crystal; space group; system; observed; functional; remark; result
tetragonal I2 Na1 Tl1; P4/mmm, No. 123; in the unit cell of TlInI₂; -; DFT (LDA); -; computed E_g (direct) 2.264 eV
WMoO6; -; sheet; -; DFT-PBEsol; doubtful; electron affinity (EA) 6.93 eV
monoclinic Al6 C5; C2/m, No. 12; -; -; PBEsol+SOC; doubtful: it includes the strain energy of another functional's geometry; formation energy 0.25 eV per atom
Sc2TaNbO8; Pnc2; -; -; MACE-MPA-0 (machine-learned potential); -; lowest Γ-point phonon frequency excluding acoustic modes (imaginary reported as negative) 72.23 cm⁻¹
rhombohedral Hf1 La2 O6 Pb1; R3̄, No. 148; ε_biax = +3% in the (0001) plane, all other strains zero; -; DFT-PBE; -; "avg. NN distance r_NN 2.240 Å; shortest O nearest-neighbour distance 2.127 Å; distance from O to its farthest first-shell neighbor 2.127 Å"
trigonal Al10 Ti1 W1; P312, No. 149; uniaxially strained by -2% along [0001]; -; EAM (force field); -; volume per atom 16.9 Å^3/atom
ReSSe; -; sheet; -; DFT (LDA); -; "avg. NN distance r_NN 2.415 Å; geometric thickness (center to center of the outermost atoms) 3.423 Å; a-axis length 3.042 Å; avg. NN distance at the Re site (6 neighbors) 2.455 Å"
AlTaO4; Cmmm; -; AlTaO4 (C2/m): volume = 11.73 Å³/atom (diffraction); DFT-PBE; -; volume per atom 10.6 Å^3/atom
rhombohedral NaAsF₆; -; -; -; DFT-PBEsol; -; computed E_g (direct) 5.373 eV
trigonal Br1 Cu1 Lu1 N1; P3m1, No. 156; -; -; PET-OMat-S (machine-learned potential); -; lowest Γ-point phonon frequency excluding acoustic modes (imaginary reported as negative) -46.74 cm⁻¹
monoclinic Br4 Cl4 Hf1 Zr1; P2, No. 3; uniaxially strained by -1.5% along [100]; -; PBE+D3(BJ); -; "distance from Cl to its farthest first-shell neighbor 2.647 Å; mean transverse strain ε_trans 0.371 %"
monoclinic Hf2 O8 Si1 W1; Pm, No. 6; -; -; LAK; -; computed band gap 0.20 eV